According to revM06, a neutral Al vacancy (V_{Al}) in SrAl2Te4 in Cccm, no. 66 (28 atoms per supercell) (remark: doubtful) has a computed largest eigenvalue gap in the neighborhood of the Fermi level of 0.480 eV, a net μ_spin per cell of 0.000 μ_B and a maximum site-projected spin moment of 0.000 μ_B. At the DD-r2SCANH level, YSc5AlN7 in Cm shows a computed largest eigenvalue gap in the neighborhood of the Fermi level of 1.256 eV and a computed E_gap (HOMO-LUMO) of 1.256 eV. At the PBE0 level, an Ir substitutional on Si (Ir_{Si}) in stishovite (silicon(IV) oxide) in P42/mnm, no. 136 (1/16 substitution) shows a computed largest eigenvalue gap in the neighborhood of the Fermi level of 3.538 eV, a computed E_gap (HOMO-LUMO) of 2.540 eV, a net μ_spin per cell of 1 μ_B and a maximum site-projected spin moment of 0.697 μ_B. Experiment gives undoped SiO2 (P42/mnm) an optical gap of 8.75 eV (single crystal, 290 K, optical absorption threshold). At the r2SCAN+rVV10 level, Te substituting for Mg (site 2 of 3) in wadsleyite (Mg2SiO4) in Imma (1 in 16) shows a computed largest eigenvalue gap in the neighborhood of the Fermi level of 2.217 eV and a computed E_gap (HOMO-LUMO) of 2.217 eV. As measured, undoped Mg2SiO4 (forsterite, Pnma) has a band gap of 8.7 eV (300 K, normal-incidence specular reflectance). According to HSE06, YLu2TaO7 in Cmcm, no. 63 has a computed largest eigenvalue gap in the neighborhood of the Fermi level of 5.016 eV and a computed E_gap (HOMO-LUMO) of 5.016 eV. According to HSE06, a neutral Se-on-S antisite (Se_{S}) (site 1 of 3) in Pt4S3Se4Te in Cm, no. 8 (24 atoms per supercell) has a computed largest eigenvalue gap in the neighborhood of the Fermi level of 0.204 eV and a computed E_gap (HOMO-LUMO) of 0.204 eV. At the r2SCAN+D3(BJ) level, a neutral B vacancy (site 3 of 3) in Ga2AlB3As6 in Cm (48-atom cell) shows a computed largest eigenvalue gap in the neighborhood of the Fermi level of 0.613 eV and a computed E_gap (HOMO-LUMO) of 0.000 eV. At the r2SCAN+D3(BJ) level, Na substituting for Ca in CaMg2Ti2O7 in Imm2 (1 in 4) shows a computed largest eigenvalue gap in the neighborhood of the Fermi level of 2.723 eV and a computed E_gap (HOMO-LUMO) of 0.000 eV.